Computed values

1. PdRuGeSi (P21, no. 4): r2SCAN DOS within ~0.2 eV of E_F 0.132 states/eV per atom
2. MoHfTi2C4 (C2/m, no. 12), +2.4% uniaxial strain along [010], other dimensions held: rSCAN DOS within ~0.2 eV of E_F 0.319 states/eV per atom
3. Ga2Sc2As3N (I4/mmm, no. 139), on the lattice of Sc2In2As3N: r2SCAN DOS within ~0.2 eV of E_F 0.182 states/eV per atom
4. TaSe2, 2D sheet: PBE DOS within ~0.2 eV of E_F 0.811 states/eV per atom, average in-plane Young's modulus Y_2D 86.24 N/m
5. FeNi (Pm-3m, no. 221): LDA DOS within ~0.2 eV of E_F 1.628 states/eV per atom, mean magnitude of the group velocity on the Fermi surface 2.552 10⁵ m/s, spin polarization near E_F -79.41 %, max. atomic spin moment m_s 2.685 Bohr magnetons; vs measured: FeNi (alloy, Fm-3m): ordered moment 2.6 μB (for Fe, neutron diffuse scattering)
6. Ga3Ta (I4/mmm, no. 139): PBE DOS within ~0.2 eV of E_F 0.215 states/eV per atom, mean magnitude of the group velocity on the Fermi surface 3.720 10⁵ m/s
7. Heusler SnMnNi2: PBE DOS within ~0.2 eV of E_F 0.655 states/eV per atom, mean magnitude of the group velocity on the Fermi surface 4.441 10⁵ m/s, spin polarization near E_F -27.79 %, max. atomic spin moment m_s 3.468 Bohr magnetons
8. Nb2CaSrO6 (Fm-3m, no. 225): r2SCAN DOS within ~0.2 eV of E_F 0.238 states/eV per atom
9. ordered Ge0.8Sn0.2 (C2/m, no. 12): PBEsol (remark: doubtful) DOS within ~0.2 eV of E_F 0.041 states/eV per atom
10. C15 V2Zr (Fd-3m, no. 227): PBEsol DOS within ~0.2 eV of E_F 2.065 states/eV per atom
11. Al6WNb (P4/mmm, no. 123), at 4 GPa: r2SCAN+SOC DOS within ~0.2 eV of E_F 0.384 states/eV per atom
12. ordered Sn0.375Si0.125Ge0.5 (Cm, no. 8): LDA DOS within ~0.2 eV of E_F 0.108 states/eV per atom
13. SnAuCuPd (Pmm2, no. 25), -3.6% biaxial strain in the (100) plane: PBE DOS within ~0.2 eV of E_F 0.354 states/eV per atom, energy relative to the unstrained structure 23.68 meV/atom, mean in-plane stress σ_∥ (positive = tensile) -6.901 GPa
14. Ni4In3Al3 (P2/m): PW91 DOS within ~0.2 eV of E_F 0.314 states/eV per atom
15. MoVTe4 (P-6m2, no. 187): PBE DOS within ~0.2 eV of E_F 0.203 states/eV per atom, spin polarization near E_F -32.95 %, max. atomic spin moment m_s 1.319 Bohr magnetons
16. MoVGe2Si2 (F222, no. 22), on the lattice of TiMoGe2Si2: PBEsol DOS within ~0.2 eV of E_F 0.589 states/eV per atom
17. CuCdAuLa (F-43m, no. 216): PBEsol DOS within ~0.2 eV of E_F 0.879 states/eV per atom, mean magnitude of the group velocity on the Fermi surface 4.563 10⁵ m/s
18. PtFe2Mn (Pmm2, no. 25), +3% biaxial strain in the (100) plane: PBE DOS within ~0.2 eV of E_F 0.728 states/eV per atom, spin polarization near E_F -23.57 %, max. atomic spin moment m_s 3.399 Bohr magnetons
19. Co2Si (Fm-3m, no. 225): PBEsol DOS within ~0.2 eV of E_F 1.423 states/eV per atom, mean magnitude of the group velocity on the Fermi surface 2.963 10⁵ m/s, spin polarization near E_F -40.92 %, max. atomic spin moment m_s 0.286 Bohr magnetons
20. ZrHfNi4Si4 (Cmmm, no. 65), +1% uniaxial strain along [010], other dimensions held: rSCAN DOS within ~0.2 eV of E_F 0.516 states/eV per atom
21. Ga2YKSb2 (Pmm2, no. 25), at 3 GPa: PBE DOS within ~0.2 eV of E_F 0.341 states/eV per atom
22. Ti3InN4 (Pm-3m): PBE DOS within ~0.2 eV of E_F 0.481 states/eV per atom, isotropic shear modulus μ (Hill approximation) 139.1 GPa, Young's modulus (Voigt–Reuss–Hill average) 349.0 GPa, elastic stiffness c12 143.4 GPa, elastic stiffness c44 137.7 GPa, Poisson's ratio ν_H in the Hill approximation 0.255
23. Ni2IrSi6 (Immm, no. 71), on the lattice of CoNi2Si6: LAK DOS within ~0.2 eV of E_F 0.133 states/eV per atom
24. MoWGeSi3 (Amm2, no. 38), -1.5% uniaxial strain along [010]: r2SCAN (remark: doubtful) DOS within ~0.2 eV of E_F 0.085 states/eV per atom